Computed values

When unstrained NbS (P-6m2) is measured, the volume is 15.55 Å³/atom (diffraction). At the PBEsol level, hexagonal NbS (space group P-6m2) (+1.5% axial strain in the [1-100] direction) shows a mean atomic volume of 15.3 Å³ per atom.